Crystal & Space group & System & Method & Result & measured \\
\hline
SiGe & C2/m & under -1% of biaxial strain in the (11-20) plane ({110} on the underlying cubic axes) & DFT-PBEsol & cell parameter a 6.721 Å; b-axis length 3.959 Å; c-axis length 6.713 Å & - \\
ordered Si$_{1.5}$Ge$_{0.5}$C & #5 & - & DFT-PBEsol & ρ$_{calc}$ 3.735 g cm⁻³; mean nearest-neighbor separation 1.929 Å; mean Ge–neighbor distance (4 nearest neighbors) 2.218 Å; mean C–neighbor distance (4 nearest neighbors) 1.941 Å & - \\
CaF2-type NiSi$_{2}$(111) & - & 6.3 Å thin film & DFT-r2SCAN & average DOS within approximately ±0.2 eV of the Fermi level 0.423 states/eV per atom & - \\
ordered W$_{0.5}$Mo$_{0.5}$N(100) & #44 & 4.3 Å thin film & DFT-PBE & work function Φ 4.24 eV & - \\
SrCo$_{2}$As$_{2}$ & #139 & - & DFT-PBE & cell parameter a 3.976 Å; c-axis length 11.66 Å; ρ$_{calc}$ 6.404 g cm⁻³; mean nearest-neighbor separation 2.523 Å; shortest nearest-neighbor distance 2.334 Å & a = 3.955 Å (single crystal, single-crystal XRD) \\
ordered Ge$_{2.5}$Si$_{0.5}$N$_{4}$ & #216 & neutral V$_{\mathrm{N}}$ (next to 3 Ge and 1 Si), 28-atom supercell, elemental reference states & DFT-PBEsol & E$_{form}$ 3.45 eV & - \\
GeSb2SeTe3 & Cm & - & rev-vdW-DF2 & mean interlayer spacing ⟨d⟩ 13.57 Å & - \\
TlGaTe$_{2}$(100) & #140 & 12.5 Å thin film & DFT-PBEsol & surface energy σ 0.20 J m-2 & - \\
Cr & - & (001) surface slab, thickness of about 10 Å, with substitution of the outermost Cr by Co & DFT-PBEsol & average DOS within approximately ±0.2 eV of the Fermi level 0.983 states/eV per atom; spin polarisation in the vicinity of the Fermi level 13.46 %; maximum spin magnetic moment on a single atom 1.048 μ_B & - \\
HfZrSe4 & P21/m & - & PBE+D3(BJ) & cell parameter a 8.834 Å; b-axis length 3.734 Å; c-axis length 8.845 Å; ρ$_{calc}$ 6.680 g cm⁻³; mean nearest-neighbor separation 2.671 Å; angle between the a and c axes of the conventional cell 93.62 deg & - \\
CSi$_{2}$(110) & #74 & 5.1 Å thin film & DFT-PBE & E$_{vac}$ − E$_{VBM}$ 4.22 eV & - \\
TiFeCo$_{2}$ & #225 & - & DFT-PBEsol & ρ$_{calc}$ 7.829 g cm⁻³; mean nearest-neighbor separation 2.481 Å; cell parameter a 5.729 Å; mean Ti–neighbor distance (8 nearest neighbors) 2.481 Å; mean Fe–neighbor distance (8 nearest neighbors) 2.481 Å & - \\
R8 Ge(11$\bar{2}$0) & #148 & film thickness: 12.5 Å, termination: H & MACE-MPA-0 (machine-learned potential) & surface energy referenced to the bulk and molecular H$_{2}$ 0.257 J m-2 & - \\
Sr$_{2}$ZnWO$_{6}$(010) & #14 & 8.4 Å thin film & DFT-r2SCAN & E$_{vac}$ − E$_{CBM}$ 3.48 eV & - \\
Hf$_{2}$ZrCN$_{2}$ & #156 & Mo$_{\mathrm{Hf}}$ (next to 3 C and 3 N), 1 out of 8 & DFT-PBE & substitutional energy 2.46 eV & - \\
ordered W$_{0.5}$Mo$_{0.5}$Ge$_{0.5}$Si$_{1.5}$ & #38 & neutral Mo$_{\mathrm{Ge}}$, 36-atom supercell & DFT-PBEsol & average displacement of first-nearest-neighbor atoms away from the defect site 0.002 Å; largest displacement of a host atom 0.025 Å & - \\